DFT results

At the HSEsol level, orthorhombic perovskite TbScO3 (remark: 4f levels left out) shows a calculated Eg^dir of 6.37 eV. As measured, TbScO3 (Pnma) has a band gap of 5.61 eV (film, ellipsometry). At the r2SCAN0 level, BaMn2P2 [I4/mmm] shows a calculated Eg^dir of 2.29 eV. According to LC-ωPBE, Tl2Hg3Te4 [C2/c] (r2SCAN+rVV10 optimized structure) has a calculated Eg^dir of 5.46 eV. Experiment gives it an optical gap of 0.9 eV (at an unstated temperature). According to PBE0, B1 RbCl (r2SCAN+rVV10 optimized structure) has a calculated Eg^dir of 7.09 eV. As measured, it has a band gap of 8.5 eV. According to G0W0 from HSE06, wurtzite MgTe [P63mc] (on the r2SCAN+rVV10 structure) has a calculated Eg^dir of 4.21 eV. Measurements on MgTe (P63mc) find a band gap of 3.49 eV (β, wurtzite, direct). At the revPBE+D3 level, hexagonal LaBr3 shows a calculated Eg^dir of 3.14 eV. Experiment gives it an optical gap of 5.4 eV (10 K, synchrotron luminescence excitation spectra). According to r2SCAN0, B4C [Cm] (structure relaxed at the r²SCAN level) has a calculated Eg^dir of 4.98 eV. In the lab, B4C (R-3m) shows a band gap of 2.09 eV (boron carbide, exact stoichiometry not stated; later revised value). According to CAM-B3LYP, SnGeS3 [P21/c] (on the r2SCAN+rVV10 structure) has a calculated Eg^dir of 4.97 eV. Measurements on it find a band gap of 2.23 eV. At the r2SCAN+rVV10, corrected for spin-orbit coupling level, stolzite (PbWO4) shows a calculated Eg^dir of 3.44 eV. In the lab, it shows an optical gap of 4.3 eV (exciton peak from polarized reflectivity). At the PBE+U level, delafossite CuFeO2 [R-3m] shows a calculated Eg^dir of 1.02 eV. According to CAM-B3LYP, Na3Sn2ClF6 [R-3c] (on the r2SCAN structure) has a calculated Eg^dir of 7.41 eV. According to DD-RSH-CAM, cubic FeS2 (structure relaxed at the r²SCAN level) has a calculated Eg^dir of 2.64 eV.